Calculated properties

| Formula | Space group | Case | Theory | Remark | Result | observed |
|---|---|---|---|---|---|---|
| tetragonal Hg<sub>2</sub>CuMn | P4/mmm | - | MACE-MPA-0 (machine-learned potential) | - | G<sub>H</sub> 20.53 GPa; polycrystalline Young's modulus (Hill) 56.90 GPa; elastic stiffness constant C<sub>11</sub> 98.91 GPa; elastic stiffness constant C<sub>12</sub> 71.02 GPa; elastic stiffness constant C<sub>13</sub> 79.10 GPa; elastic stiffness constant C<sub>33</sub> 92.44 GPa | - |
| hexagonal Sb<sub>2</sub>GaP<sub>3</sub> | P-6m2 | - | DFT (PBE) | - | a-axis length 4.557 Å; c-axis lattice parameter 8.579 Å; ρ 4.372 g cm⁻³; average distance from each atom to its closest neighbor 2.613 Å | - |
| In2O3 | P-421c | - | DFT (PBEsol) | - | ρ 6.013 g cm⁻³; average distance from each atom to its closest neighbor 2.077 Å; a-axis length 7.321 Å; c-axis lattice parameter 5.723 Å; avg. NN distance at the In site (5 neighbors) 2.135 Å | In2O3 (bcc, Ia-3): density 7.18 g/cm³ |
| monoclinic GeSSe | Cc | - | DFT (r2SCAN) | - | average electron effective mass 1.01 m₀ | - |
| monoclinic WZnO<sub>4</sub> | P2/c | - | DFT (PBEsol) | - | calculated smallest direct gap 2.791 eV | - |
| CdSnSi2O6 | C2/c | - | DFT (r2SCAN) | - | shortest Cd nearest-neighbour distance 2.264 Å; longest Cd bond length in the first coordination shell 2.426 Å | - |
| orthorhombic Mo<sub>2</sub>Nb | Fmmm | - | AM05 | - | average DOS within approximately ±0.2 eV of the Fermi level 0.533 states/eV per atom; mean magnitude of the group velocity on the Fermi surface 7.855 10⁵ m/s | - |
| beta-Ge<sub>3</sub>N<sub>4</sub> | - | input structure in space group P63/m | revTPSS | - | calculated smallest direct gap 1.921 eV | - |
| trigonal AlIn<sub>2</sub>AsSb<sub>2</sub> | P3m1 | +3% (0001) biaxial strain | DFT (PBEsol) | without LO-TO splitting | top zone-centre optical mode 304 cm⁻¹ | - |
| wurtzite AlP | - | - | WC | - | reciprocal of the direction-averaged inverse hole effective mass 0.456 m₀ | - |
| γ-GaSe | R3m | +1% biaxial strain in the (0001) plane | PBE+D3(BJ) | - | volume 25 Å^3/atom | unstrained GaSe (P63/mmc): volume 24.24 Å³/atom (diffraction) |
| monoclinic SiGe<sub>5</sub> | P2<sub>1</sub> | - | PET-MAD-S 1.6 (machine-learned potential) | - | G<sub>H</sub> 45.32 GPa; polycrystalline Young's modulus (Hill) 108.7 GPa; Poisson's ratio (Voigt–Reuss–Hill average) 0.199; hardness (Vickers, empirical estimate) 6.843 GPa; polycrystalline P-wave velocity 4.761 km/s; S-wave velocity of the polycrystalline material 2.919 km/s | - |
| orthorhombic Pd<sub>5</sub>CuP<sub>2</sub>As<sub>2</sub> | Fmm2 | -1.2% (010) biaxial strain | DFT (PBEsol) | - | volume 17 Å^3/atom | - |
| LiMgZnMn3O8 | R3m | - | optB88-vdW | - | average DOS within approximately ±0.4 eV of the Fermi level 0.232 states/eV per atom; spin polarisation in the vicinity of the Fermi level -91.77 %; max. atomic spin moment m<sub>s</sub> 2.421 Bohr magnetons | - |
| K2SnGeO4 | C2 | - | DFT (PBEsol) | without LO-TO splitting | top zone-centre optical mode 690 cm⁻¹ | - |
| monoclinic Ni<sub>3</sub>CoSi<sub>2</sub> | P2<sub>1</sub>/m | +2.4% (001) biaxial strain | DFT (PBEsol) | - | average DOS within approximately ±0.4 eV of the Fermi level 0.533 states/eV per atom; avg. in-plane stress (+ = tension) 7.455 GPa | - |